Simulation summary

crystal & symmetry & system & method & remark & result & expt. \\
\hline
ReSSe & - & sheet & GGA-PBE & - & spin polarisation near the Fermi level 21.54 % & - \\
β-FeB & Pnma & - & GGA-PBEsol & - & spin polarisation near the Fermi level -76.28 %; largest spin moment on one atom 1.178 μB & ordered moment 1.1 μB (for Fe, 4 K, magnetisation) \\
CrMnV2O8 & C2/m, No. 12 & (001) biaxial strain, ε∥ = +1%, ε⊥ = 0 & DFT-LDA & - & spin polarisation near the Fermi level 40.95 %; largest spin moment on one atom 3.387 μB; energy relative to the unstrained cell 1.532 meV/atom; mean in-plane stress, positive in tension 2.766 GPa & - \\
CaTiCd4Sb4 & P2/m & - & GGA-PBEsol & - & spin polarisation near the Fermi level 71.86 %; largest spin moment on one atom 1.271 μB & - \\
ordered Ba0.5Sr0.5RuO3 & P4/mmm, No. 123 & - & GGA-PBEsol & - & spin polarisation near the Fermi level 5.08 % & - \\
γ′-Fe3NiN & - & under 6 GPa pressure & SCAN & - & spin polarisation near the Fermi level -72.06 %; largest spin moment on one atom 2.588 μB & - \\
trilayer nickelate La438 & - & (001) plane strained biaxially by +1% & revPBE & - & spin polarisation near the Fermi level -51.83 %; largest spin moment on one atom 0.623 μB & - \\
KLaNbRuO6 & F-43m, No. 216 & [111] axis strained uniaxially by +3% & r²SCAN & doubtful & spin polarisation near the Fermi level -99.41 % & - \\
Ca3Fe2O6 & I4/mmm, No. 139 & - & DFT-LDA & - & spin polarisation near the Fermi level -35.72 %; largest spin moment on one atom 2.155 μB & - \\
Pb2BiVO6 & P4/mmm, No. 123 & under 3 GPa pressure & GGA-PBEsol & not the ground state & spin polarisation near the Fermi level 71.83 %; largest spin moment on one atom 0.721 μB & - \\
IrCo5 & Amm2, No. 38 & under 1.5 GPa pressure & GGA-PBE & - & spin polarisation near the Fermi level -26.27 %; largest spin moment on one atom 1.761 μB & - \\
VSi2C2Sn & P3m1, No. 156 & - & GGA-PBE & doubtful & spin polarisation near the Fermi level 64.01 % & - \\